Calculated properties

* tetragonal Nb2VMn3 (space group #123): SOGGA calculated band gap 0.00 eV
* tetragonal Rb2BaPtO4 (space group #119): PBEsol lowest optical phonon at the zone centre (negative if imaginary) 44.73 cm⁻¹
* ZrAgAl2 (space group P4/mmm): LDA volume 16.8 Å³/atom
* rhombohedral Sc3N2 (space group #166): N12 (remark: without LO-TO splitting) highest zone-center phonon 520 cm-1
* trigonal Cu3Al3SeS5 (space group #157): SevenNet-0 (machine-learned potential) shear modulus (Hill average) 22.90 GPa, Young's modulus (Hill average) 61.96 GPa, highest zone-centre vibration of the computed cell 486.2 cm⁻¹, energy of mixing from CuAlSe2 and CuAlS2 in the P3m1 structure 12.59 meV/atom, Poisson's ratio (Hill average) 0.353, longitudinal speed of sound in a polycrystal 5.266 km/s
* Ge (space group P43212), +3% biaxial strain in the (001) plane, other dimensions held: HSE06 mean distance to the nearest neighbour 2.522 Å, shortest distance from Ge to its first shell of neighbours 2.522 Å, longest distance from Ge to its first shell of neighbours 2.549 Å
* MgCN2 (space group R-3m): HSE06 lattice constant a 3.275 Å, lattice constant c 14.09 Å, density 2.448 g/cm³, mean distance to the nearest neighbour 1.465 Å [measured: a = 3.273, c = 14.128 Å (powder X-ray diffraction)]
* rhombohedral LiBeP (space group #166): PET-OMAD-S (machine-learned potential) formation energy -0.55 eV/atom
* SrMoO4 (space group C2/c): DD-PBE0 calculated smallest direct gap 5.340 eV
* orthorhombic YZn2Al2 (space group #69): HSE06 calculated band gap 0.00 eV
* monoclinic BiSbTe5 (space group #8): rVV10 volume 37.3 Å³/atom
* tetragonal ordered Ba0.5Ca0.5PtN (space group #115): PBEsol volume 18.3 Å³/atom
* Mg2ZnN2 (space group I4/mmm), -2% uniaxial strain along [100]: TM energy relative to the unstrained cell 4.038 meV/atom, uniaxial stress, positive in tension -5.294 GPa
* Ti5Ru (space group Cmmm): SOGGA density of states within about 0.2 eV of the Fermi level 1.260 states/eV per atom
* tetragonal Ti2N2O (space group #139): OFR2 calculated smallest direct gap 1.153 eV
* 2H graphite (C), -1% uniaxial strain along [1-100]: rVV10 (remark: without LO-TO splitting) highest zone-center phonon 1603 cm-1 [measured: unstrained C (hexagonal graphite, P63/mmc): highest zone-centre phonon 1588 cm⁻¹ (298 K, E1u mode, infrared-active, infrared reflectance)]
* awaruite (Ni3Fe): LAK magnetic moment 1.37 μB/atom [measured: saturation moment per atom 1.183 μB (magnetic induction)]
* ilmenite-type CaSnO3: CAM-B3LYP calculated smallest direct gap 8.243 eV
* Fe2PdPt (space group I-4m2): PBEsol+DMFT largest lasting moment of a d shell in the paramagnet 2.715 μB, largest instantaneous moment of a d shell 2.888 μB
* tetragonal TaTi2W3 (space group #123): PBEsol bulk modulus 221 GPa
* rhombohedral NaScPb2O6 (space group #146): r2SCAN lattice constant a 5.586 Å, lattice constant c 14.74 Å, density 7.231 g/cm³, mean distance to the nearest neighbour 2.131 Å, shortest distance from Pb to its first shell of neighbours 2.125 Å, longest distance from Pb to its first shell of neighbours 2.276 Å
* tetragonal MoFe2GaN (space group #123): HSE06 (remark: doubtful) calculated band gap 0.00 eV
* orthorhombic CsLi2As (space group #59): PBEsol bulk modulus 20 GPa
* trigonal CdHfN2 (space group #156): SevenNet-0 (machine-learned potential) lowest optical phonon at the zone centre (negative if imaginary) 55.52 cm⁻¹
* cubic NbRuNiAl (space group #216): PET-OMat-S (machine-learned potential) formation energy -0.42 eV/atom
* ZrIr2Pd (space group P4/mmm): HSE06 lowest optical phonon at the zone centre (negative if imaginary) 128.7 cm⁻¹
* rhombohedral P2SSe2 (space group #166): HSE06+D3 calculated band gap 0.58 eV
* trigonal Ti3Mo2Si3C8 (space group #156): PBEsol volume 11.8 Å³/atom
* K2PbGeBr6 (space group R3), at 3 GPa: HSE06 calculated smallest direct gap 2.471 eV
* hexagonal BaPdP (space group #194): PBEsol lowest optical phonon at the zone centre (negative if imaginary) 65.17 cm⁻¹, resistivity from phonons at 300 K (in the basal plane) 24.77 μΩ cm, electron-phonon coupling constant λ 0.550, electrons' mean free path at 300 K 4.703 nm
* orthorhombic In2Te (space group #63): MS0 volume 29.9 Å³/atom
* Na2BiH (space group I4mm): r2SCAN (remark: doubtful) electron effective mass 0.13 m_e